SCAN predicts that Al₃CoNiRu (P4mm) (on the lattice of RuIrNiAl3) has a DOS within ~0.2 eV of E_F of 0.387 states/eV per atom, a spin polarization near E_F of -1.74 % and a maximum spin magnetic moment on a single atom of 0.799 μB.
DFT-PBEsol predicts that HfSi₄Ti₃ (Pmmm) (-2.25% uniaxial strain along [001], other dimensions held) has a theoretical band gap of 0.00 eV.
DFT-PBE predicts that Al₂Ce₂GeSi (Imm2) has a net magnetization of 0.31 μB per atom.
AM05 gives Ni₂SbV (Fm-3m) a ΔE_f of -0.10 eV/atom.
DFT-PBEsol gives Y2O3 (R-3c) a volumetric mass density of 5.251 g cm⁻³, a mean nearest-neighbour distance of 2.224 Å, an a-axis lattice constant of 5.753 Å, a lattice parameter c of 14.95 Å and a shortest distance between yttrium and a neighbouring atom of 2.224 Å. In the lab, Y2O3 (cubic, Ia-3) shows a density of 5.03 g/cm³ (theoretical density).
PET-OMAD-S (machine-learned potential) predicts that scandium trifluoride (Fm-3m) has a volume of 9.1 A^3/atom. As measured, ScF3 (Pm-3m) has a volume of 16.15 Å³/atom (300 K, diffraction).
DFT-r2SCAN gives tungsten (Im-3m) a DOS within ~0.2 eV of E_F of 0.388 states/eV per atom, a mean magnitude of the group velocity on the Fermi surface of 8.538 10⁵ m/s, a modulus of rigidity (Hill average) of 159.2 GPa, a Young's modulus E in the Hill approximation of 409.6 GPa, an elastic constant C11 of 547.6 GPa and an elastic constant C12 of 206.2 GPa. When it is measured, the shear modulus is 150 GPa, the Young's modulus is 390 GPa (fibre, tensile), the C11 is 523.3 GPa (single crystal, 300 K, adiabatic) and the C12 is 198 GPa (cubic, single crystal, 293 K).
DFT-PBE predicts that Li2Ni3C2 (Pbam) has a ΔE_f of 0.18 eV/atom.
optB88-vdW predicts that Al₂AsSb (P3m1) has a frequency of the lowest Γ-point optical mode (negative values denote imaginary frequencies) of 55.35 cm-1.
DFT-PBE gives Ge₃N₈Si₂Sn (Pm) a frequency of the lowest Γ-point optical mode (negative values denote imaginary frequencies) of 91.45 cm-1.
DFT (LDA) predicts that AlCo₆Nb (P4/mmm) has a volume of 10.8 A^3/atom.
PET-OMat-S (machine-learned potential) predicts that ErNb (P-6m2) has a modulus of rigidity (Hill average) of 28.46 GPa, a Young's modulus E in the Hill approximation of 76.54 GPa, an elastic constant C11 of 109.3 GPa, an elastic constant C12 of 63.17 GPa, an elastic constant C13 of 59.75 GPa and an elastic constant C33 of 167.4 GPa.
PET-OMat-S (machine-learned potential) gives TaTiW₂ (Cmm2) a frequency of the lowest Γ-point optical mode (negative values denote imaginary frequencies) of 67.71 cm-1.
PBEsol0 predicts that cubic gallium(III) arsenide (-1.5% biaxial strain in the (001) plane) has a theoretical band gap of 1.81 eV. Experiment gives unstrained GaAs (sphalerite, F-43m) a band gap of 1.42 eV (298 K).
DFT-PBE gives copper thiochromite (C2/m) (remark: not the ground state) a shortest distance between copper and a neighbouring atom of 2.378 Å.
DFT-r2SCAN predicts that Ge₃N₈SiZn₄ (P1) (+2.4% uniaxial strain along [010]) has a m_e* of 0.23 m₀.
DFT-PBE gives Sr2RuSnO6 (P4/mcc) a DOS within ~0.4 eV of E_F of 0.328 states/eV per atom, a spin polarization near E_F of -58.54 %, a maximum spin magnetic moment on a single atom of 1.425 μB and a configurational energy (I4/m ordering taken as zero) of -7.601 meV per atom.
DFT-r2SCAN predicts that AlN₅Sc₄ (Immm) (+1.5% biaxial strain in the (001) plane) has a volume of 11.1 A^3/atom.
PBE+D3(BJ) predicts that MoS₈W₃ (Imm2) (+2% biaxial strain in the (010) plane) has a m_e* of 0.54 m₀.
revPBE predicts that Ta5MoC6 (C2/m) (remark: doubtful: it includes the strain energy of another functional's geometry) has a ΔE_f of -0.54 eV/atom.
DFT-r2SCAN gives hexagonal titanium diboride a ΔE_f of -1.11 eV/atom. In the lab, it shows a formation enthalpy of -77.4 kcal/mol (298 K, oxygen bomb calorimetry).
PET-OMAD-S (machine-learned potential) predicts that F₆KNaZn₂ (Fm-3m) (at 3 GPa) has a frequency of the lowest Γ-point optical mode (negative values denote imaginary frequencies) of -114.8 cm-1.
optB86b-vdW gives Sn₃Te₈W (P-6m2) a DOS within ~0.4 eV of E_F of 0.588 states/eV per atom.
DFT-r2SCAN gives C₅Ta₄W (I4/m) (+4.5% uniaxial strain along [001]) a DOS within ~0.2 eV of E_F of 0.355 states/eV per atom.